Simulation summary

Compound & Symmetry & Case & Functional & Remark & Result & experiment \\
\hline
ZrHfH & Cmme, orthorhombic & element: H & PBEsol, harmonic & - & lowest non-acoustic phonon frequency at Γ using the PBEsol functional (negative values denote imaginary modes) 93 cm⁻¹; PBEsol wavenumber of the highest mode at q = 0 with no LO-TO correction 1410 cm⁻¹; lowest phonon frequency at cell-doubling q-points (PBEsol, negative if imaginary) 46 cm⁻¹; largest imaginary phonon frequency from PBEsol (shown as negative, 0 if none) 0 cm⁻¹; PBEsol highest phonon frequency ω_max 1418 cm⁻¹; average phonon wavenumber in GGA-PBEsol 530 cm⁻¹ & - \\
CoZr6Sb2 & P-62m, hexagonal & - & r2SCAN & - & crystallographic density Dx 7.38 g/cm³; E_hull (compound itself excluded from the hull) -34 meV/atom; cohesive energy 5.49 eV atom⁻¹; N(EF) 0.66 per eV per atom & - \\
Be3Pt4 & Im-3m, cubic & - & r2SCAN & - & atomic volume 12.3 A^3/atom & - \\
Cu3K3As2 & R-3m, rhombohedral & - & r2SCAN & - & net magnetization 0.00 μB/atom & - \\
rhenium sulfide selenide (ReSeS) & F-43m, cubic & - & r2SCAN & - & electronic part of the relative permittivity (εel) 13.36; lowest Γ-point optical vibrational wavenumber 101 cm⁻¹; maximum zone-center phonon frequency with LO-TO splitting 473 cm⁻¹; polar coupling factor 1/ε(∞) − 1/ε(0) 0.0013 & - \\
In3Zr & I4/mmm, tetragonal & - & r2SCAN & - & E_form -0.33 eV atom⁻¹ & - \\
MgGe2Sb2S2 & P-3m1, trigonal & - & r²SCAN+rVV10 & - & atomic volume 25.8 A^3/atom & - \\
V2O5 & C2/c & - & r²SCAN+rVV10 & - & atomic volume 10.1 A^3/atom & V2O5 (Pmmn): volume 12.80 Å³/atom (292 K, diffraction) \\
ThK2Cs3P3 & P-1, triclinic & - & HSE06 & - & calculated energy gap 1.84 eV & - \\
Pd2BaGe2 & I4/mmm, tetragonal & - & r2SCAN & - & atomic volume 22.3 A^3/atom & - \\
Tl4TbNa3 & I-4m2, tetragonal & - & r2SCAN & 4f moments left out & net magnetization 0.00 μB/atom & - \\
Cs2HgPdI6 & I4/mmm & - & r²SCAN+rVV10 & - & crystallographic density Dx 5.44 g/cm³; E_hull (compound itself excluded from the hull) 1 meV/atom; cohesive energy 2.47 eV atom⁻¹ & - \\
HfCuSi2 & P4/nmm & - & r2SCAN & - & E_form -0.47 eV atom⁻¹ & - \\
Cu2ZrCl6 & P-3 & - & r²SCAN+D4 & - & crystallographic density Dx 3.46 g/cm³; E_hull (compound itself excluded from the hull) 20 meV/atom & - \\
RhBiSe & P2_13, cubic & - & PBEsol & - & E_form -0.44 eV atom⁻¹ & - \\
ReGaCs2O6 & P-1, triclinic & - & r2SCAN & - & crystallographic density Dx 4.76 g/cm³; cohesive energy 4.85 eV atom⁻¹ & - \\
TaTlO2I2 & P4/mmm, tetragonal & - & HSE06 & - & calculated Eg^dir 2.44 eV & - \\
TlCu2Sr2 & R-3m, rhombohedral & - & PBEsol & - & crystallographic density Dx 6.09 g/cm³; N(EF) 0.63 per eV per atom & - \\
PdSrSbAs & Ama2, orthorhombic & - & the learned potential PET-MAD, at its own relaxed structure and not DFT's & - & MLIP-relaxed volume 27.07 A^3/atom; formation energy from a machine learning potential at its own optimized geometries -0.794 eV atom⁻¹; ΔE_MLIP vs. competing phases (all phases MLIP-relaxed) 83 meV/atom & - \\
SbSe2 & P-3m1, trigonal & - & linear response in PBEsol & - & λep 1.13 & - \\
Be3ThLa2Si3 & P6_3/mcm, hexagonal & - & PBEsol & - & E_form -0.60 eV atom⁻¹ & - \\
Co2Cu3Li5O10 & C2/m, monoclinic & - & r²SCAN+U & - & E_form -1.48 eV atom⁻¹ & - \\
zinc nitride fluoride (Zn2NF) & Pmc2_1, orthorhombic & - & r2SCAN & - & E_form -1.01 eV atom⁻¹ & - \\
SnAg3 & I4/mmm, tetragonal & - & r2SCAN & - & G-modulus 22.3 GPa; tensile modulus 61.6 GPa & SnAg3 (Pmmn): Young's modulus 99 GPa (296 K) \\